Simulation summary

Crystal, Symmetry, Case, measured, Functional, Remark, Result
1T-CrTe2, P-3m1, -, -, r2SCAN+rVV10, -, volume 26.1 A^3/atom
RbNa2Bi, Fm-3m, -, -, HSE06, -, lattice parameter along the a axis 8.024 Å; mass per unit volume 4.377 g/cc; average nearest-neighbour interatomic distance 3.475 Å
Ta2Ni, I4/mmm, -, "Ta2Ni (C16, I4/mcm): band gap = 0 eV (a metal, no gap)", HSE12s, -, calculated band gap 0.00 eV
MoGeO2, C2/m, -, -, PBEsol+DMFT, -, max. long-lived d moment (PM state) 0.141 μB; highest instantaneous on-site magnetic moment of the d electrons 1.658 μB; mass enhancement m*/m 1.154
SrAg5, P6/mmm, -, -, HISS, -, lowest q = 0 optical phonon frequency ν_opt (minus sign if imaginary) 48.24 cm^-1
SrIrO6I, P312, -, -, PBEsol, -, conduction-band effective mass 1.31 m₀
Pt5In, P-62m, "+1.6% biaxial strain in the (0001) plane, other dimensions held", -, PBEsol, without LO-TO splitting, highest optical phonon frequency at Γ 170 cm^-1
Mg2Zn3S4Te, R3m, -, -, HSE06, -, lattice parameter along the a axis 3.990 Å; lattice constant c 49.70 Å; mass per unit volume 3.639 g/cc; average nearest-neighbour interatomic distance 2.406 Å; min. Te–1NN distance 2.663 Å; maximum first-shell Te–neighbour separation r_max 2.770 Å
Cu2InAlO4, P2/m, -, -, r2SCAN, without LO-TO splitting, highest optical phonon frequency at Γ 721 cm^-1
Cd3ZnSe4, R3m, cell parameters taken from Cd3ZnS4, -, DD-RSH-CAM, -, calculated band gap 2.46 eV
C5H3ClN2O2, P1, at 4 GPa, "C5H3ClN2O2 (P1) at ambient pressure: volume = 11.50 Å³/atom (100 K, diffraction)", SevenNet-0+D3(BJ) (machine-learned potential), -, volume 9.3 A^3/atom
PdSnSe2, R-3m, -, -, PBEsol, -, electron-phonon resistivity at 300 K 25.2 uOhm cm
SrGa2, P6/mmm, -, -, PBEsol, -, phonon-limited basal-plane resistivity at 300 K 25.63 uOhm cm; phonon contribution to the c-axis resistivity at 300 K 57.93 uOhm cm; total EPC strength λ 0.389; mean free path of electrons at 300 K 6.781 nm
MnP-type NiSi, Pnma, +3% biaxial strain in the (001) plane, -, PBEsol, -, total EPC strength λ 0.219; mean free path of electrons at 300 K 14.59 nm
CaYIrRh3, R3m, +3.6% shear strain between [0001] and [1-100], -, CHGNet 0.3.0 (machine-learned potential), -, lowest q = 0 optical phonon frequency ν_opt (minus sign if imaginary) 60.48 cm^-1
TaNb2VN4, Pmm2, -, -, r2SCAN, -, volume 10.3 A^3/atom
BaSrInRh3O8, R3m, -, -, mBEEF, -, volume 14.9 A^3/atom
rock-salt TiC, -, -, -, LDA, -, electronic DOS in a window of about ±0.2 eV centered on the Fermi energy 0.145 states/eV per atom
CoSnO2, P63/mmc, on the lattice of CrSnO2, -, MVS, -, calculated band gap 0.00 eV
Y5N4, R-3m, -, -, r2SCAN+D3(BJ)-ATM, -, electronic DOS in a window of about ±0.2 eV centered on the Fermi energy 0.300 states/eV per atom
YLuHgO2, I4mm, cell parameters taken from YLuAgO2, -, MACE-MPA-0 (machine-learned potential), without LO-TO splitting, highest optical phonon frequency at Γ 456 cm^-1
KNaZn2Sb2, P-3m1, -, -, LDA (VWN), -, calculated direct band gap 0.481 eV
In3Ga2As4Sb, R3m, "+2% biaxial strain in the (0001) plane, other dimensions held", -, r2SCAN, -, lowest q = 0 optical phonon frequency ν_opt (minus sign if imaginary) 31.11 cm^-1
SrTiSb, I4/mmm, (110) plane strained biaxially by -0.5%, -, HSE06, without LO-TO splitting, highest optical phonon frequency at Γ 231 cm^-1
Ba2LuPO6, Fm-3m, -, -, PBEsol+D3(BJ), -, calculated band gap 4.66 eV
K2PtSe2, Immm, +0.75% shear strain between [100] and [010], -, DD-PBE0, -, calculated band gap 2.20 eV
Be2Zn4Se4STe, P1, -, -, SCAN+rVV10, -, conduction-band effective mass 0.20 m₀
RbPbTlBr6, P312, (11-20) plane strained biaxially by -0.75%, -, PBEsol, -, E(ε) − E(0) 0.117 meV/atom; mean in-plane stress (negative in compression) -0.062 GPa
GeP2, Pa-3, under an applied pressure of 4 GPa, -, PBEsol, -, volume 16.7 A^3/atom
Cs2AuI, R-3m, -, -, r2SCAN, -, calculated band gap 3.40 eV
LaAgSb2, P4/nmm, -, -, PBEsol, -, lowest q = 0 optical phonon frequency ν_opt (minus sign if imaginary) 53.99 cm^-1
Y3ZrTi2N6, C2/m, -, -, PBEsol, -, volume 12.0 A^3/atom